Calculated properties

Compound  Symmetry  Case  Functional  Remark  Result  observed
delta-GaSe  P63mc  +1% uniaxial strain along [11-20]  rVV10  without LO-TO splitting  ω_max(Γ) 286 cm-1  unstrained GaSe (ε, P-6m2): highest zone-centre phonon = 307.8 cm⁻¹ (single crystal, 298 K, A1', highest Raman-active mode, Raman scattering)
Li2Al2SSe3  #5  -  rVV10+U  doubtful  direction-averaged hole mass mh (harmonic mean) 0.613 m₀  -
BaMg3Se4  #221  -  r2SCAN  -  electron effective mass m* 0.22 m₀  -
MgPb2SnSeS3  #6  -  MACE-MPA-0 (machine-learned potential)  -  polycrystalline transverse sound velocity 1.750 km/s; elastic-constant Debye temperature TD 197.8 K  -
CaMgAu2  #123  -  LDA  -  electronic DOS in a window of about ±0.2 eV centered on the Fermi energy 0.400 states/eV per atom; average band velocity magnitude at EF 8.250 10⁵ m/s  -
YSc2In3Se6  C2/m  -  r2SCAN+rVV10  doubtful  electron effective mass m* 0.72 m₀  -
GaAlNP  #160  -  PET-OMAD-S (machine-learned potential)  -  Hill-averaged shear modulus GH 53.80 GPa; Young's modulus E in the Hill approximation 139.0 GPa; C11 177.8 GPa; C12 68.00 GPa; C13 67.28 GPa; C33 251.8 GPa  -
WTi2Al  #131  with the lattice vectors of WMo2Al  PBEsol+DMFT  -  largest local d moment surviving at long times in the paramagnet 0.248 μB; highest instantaneous on-site magnetic moment of the d electrons 1.646 μB; quasiparticle mass enhancement 1.205  -
terbium oxysulfide (Tb2O2S)  #164  -  HSE06  -  magnetic moment 2.40 μ_B/atom  -
Zn3GaAl  #186  -  PBEsol  without LO-TO splitting  ω_max(Γ) 259 cm-1  -
rutile-type zirconium oxide  -  at a pressure of 2 GPa  SCAN  -  volume 12.7 Å³/atom  ZrO2 (P21/c) at ambient pressure: volume = 11.88 Å³/atom (diffraction)
Ti2SSeTe2  #156  -  rVV10  -  volume 24.6 Å³/atom  -
MgAuZn2Se4  #121  under biaxial strain of +2.4% in the (001) plane  HSE06  -  volume 24.9 Å³/atom  -
YPd5Sn  #123  -  r2SCAN+rVV10  -  electronic DOS in a window of about ±0.2 eV centered on the Fermi energy 0.172 states/eV per atom  -
CaLaMg4  #71  -  r2SCAN  -  E_form -0.05 eV atom⁻¹  -
4H-SiC  P63mc  +3% biaxial strain in the (10-10) plane  HSE06  -  calculated Eg (direct) 4.204 eV  unstrained SiC (cubic, F-43m): smallest direct gap = 6.0 eV (300 K)
Ti2Nb2N3  #139  with the lattice vectors of Ti2Mo2N3  HSE06  -  calculated energy gap 0.00 eV  -
Ti3Pt2PdIn2Al  #38  -  PBEsol  -  volume 16.6 Å³/atom  -
KAlS2  I-4m2  -  r2SCAN  without LO-TO splitting  ω_max(Γ) 498 cm-1  -
Al7Sb  #187  -  HSE06  -  calculated energy gap 0.00 eV  -
beta-CoGa  -  -  WC  -  volume 11.7 Å³/atom  volume = 11.98 Å³/atom (diffraction)
SnSe  I4/mmm  at 2 GPa  TM  -  electronic DOS in a window of about ±0.2 eV centered on the Fermi energy 0.160 states/eV per atom; average band velocity magnitude at EF 5.370 10⁵ m/s  -
Fe2CoNiPd4P4  #121  -  WC  -  electronic DOS in a window of about ±0.4 eV centered on the Fermi energy 0.394 states/eV per atom  -
zirconium(IV) sulfide (ZrS2)  #14  -  PET-OMAD-S (machine-learned potential)  -  volume 19.8 Å³/atom  -
Cr6S  #162  -  r2SCAN+rVV10  -  calculated energy gap 0.00 eV  -
Cs3Bi3SeS5  #8  -  r2SCAN  -  E_form -0.91 eV atom⁻¹  -
MgZr2Ga  #123  -  PBEsol  -  compression modulus 93 GPa  -
WZ aluminum arsenide  -  at a pressure of 1 GPa  r2SCAN  -  volume 22.6 Å³/atom  AlAs (F-43m) at ambient pressure: volume = 22.67 Å³/atom (diffraction)
Sr2LaAgF8  I4/mmm  on the lattice of Ca2LaAgF8  r2SCAN  -  nearest-neighbor distance averaged over all atoms 2.397 angstrom; average nearest-neighbor distance at the 8-coordinate Sr site 2.422 angstrom  -
RbCsZn2AsP  C2/m  -  r2SCAN  doubtful  electron effective mass m* 0.40 m₀  -
Cs2TiCl4Br2  C2/m  on the lattice of Cs2HfCl4Br2  PBEsol  -  static dielectric constant κ 9.7  -
CMn2  #164  -  PBEsol  -  softest optical mode frequency at q = 0 (negative if unstable) 188.7 cm-1  -